First-principles data

At the HISS level, intermetallic YPt2Sn (P6_3/mmc) shows a calculated band gap of 0.0 eV.

At the LDA level, a sheet of Sn2Ge2S3Se5 (Pm) (3 layers) shows a calculated band gap of 0.2 eV.

According to HISS+SOC, intermetallic LaPtInGa2 (P4/nmm) has a calculated band gap of 0.0 eV.

According to HSE06, the (100) surface of GeSc2Te4 (I-4m2) (5.8 Å film) has a calculated band gap of 1.3 eV.

In the lab, BAs (F-43m) shows a band gap of 1.82 eV (cubic (zinc blende), single crystal, 300 K, UV-visible absorption). At the r²SCAN level, c-boron arsenide shows a calculated band gap of 1.4 eV.

At the AM05 level, a slab cut parallel to the (001) plane of scandium vanadium antimonide (ScVSb) (about 13 Å thick (on the ordered crystal's own axes), with Y for the outermost Sc) shows a calculated band gap of 0.0 eV.

According to LDA, intermetallic Ru4RhPt3(1 1 0) (P4mm) (7.6 Å film) has a calculated band gap of 0.0 eV.

At the mBEEF level, a (11-20)-oriented surface of yttrium hafnium phosphide (YHfP2) (R-3m) (5.7 Å film) shows a calculated band gap of 0.0 eV.

At the HSE06 level, zirconium cobalt silicide (Zr3CoSi2) (Pnma) shows a calculated band gap of 0.0 eV.

According to HSE12s, intermetallic LaPdCuGa (R3m) has a calculated band gap of 0.0 eV.

At the HISS level, intermetallic FeZn2(0 0 1) (Cmcm) (6.3 Å film) shows a calculated band gap of 0.0 eV.

According to PBEsol, cobalt pyrovanadate (C2/m) has a calculated band gap of 0.0 eV.

According to PBEsol, intermetallic Pt7Ga2Sn(1 0 0) (I4/mmm) (4.0 Å film) has a calculated band gap of 0.0 eV.

According to PBEsol, intermetallic VIr3In2(1 0 1) (P4/mmm) (11.2 Å film) has a calculated band gap of 0.0 eV.

According to HSE12s, intermetallic Ti3In3Al2(10-10) (P-62m) (6.4 Å film) has a calculated band gap of 0.0 eV.

According to HISS, SrBiSe2F (P4/nmm) has a calculated band gap of 1.1 eV.

According to HSE06, a slab cut parallel to the (100) plane of intermetallic Ir2CoNi (about 7 Å thick, with Pt for the outermost Co) has a calculated band gap of 0.0 eV.

According to PBEsol, ordered Ga0.2Al0.8As0.8Sb0.2(1 0 0) (I-4m2) (8.2 Å film) has a calculated band gap of 0.7 eV.

At the HSE06 level, intermetallic Ir3CuAl4(1 1 0) (P4/mmm) (8.4 Å film) shows a calculated band gap of 0.0 eV.

According to PBEsol, strontium magnesium zinc germanide (SrMgZn2Ge2) (P-3m1) has a calculated band gap of 0.0 eV.

At the optPBE-vdW level, the (110) surface of AuZnGe (F-43m) (8.6 Å film) shows a calculated band gap of 0.0 eV.

According to r²SCAN, a (010) film of La2AgSi (about 9 Å thick (on the ordered crystal's own axes), with Au for the outermost Ag) has a calculated band gap of 0.0 eV.

According to HSE06, a slab cut parallel to the (100) plane of intermetallic Ta8Pd (about 10 Å thick, with Nb for the outermost Ta) has a calculated band gap of 0.0 eV.

At the PBEsol level, tungsten titanium oxide (WTiO4) (I4_1md) shows a calculated band gap of 0.0 eV.

At the HSE06 level, intermetallic Zr2Co2Sn(1 0 0) (Cmmm) (3.9 Å film) shows a calculated band gap of 0.0 eV.

According to HSE06, LaIrGe2Si (I4mm) has a calculated band gap of 0.0 eV.

According to HISS, Ga4BAs3Sb2(11-20) (R3m) (8.0 Å film) has a calculated band gap of 1.3 eV.

At the r²SCAN level, ordered Sr0.2Ca0.8S(1 0 0) (C2/m) (17.5 Å film) shows a calculated band gap of 1.8 eV.

According to HISS, intermetallic IrCo7Ni2(1 0 0) (C2/m) (18.7 Å film) has a calculated band gap of 0.0 eV.

At the HISS level, a (0 0 1)-oriented surface of rubidium strontium chloride (RbSrCl3) (Pnma) (3.8 Å film) shows a calculated band gap of 5.9 eV.

At the HSE06 level, Ga5Al2N5As2 (Cm) shows a calculated band gap of 0.0 eV.

At the HSE06 level, intermetallic LaAu2Ag2(1 0 0) (I4/mmm) (8.0 Å film) shows a calculated band gap of 0.0 eV.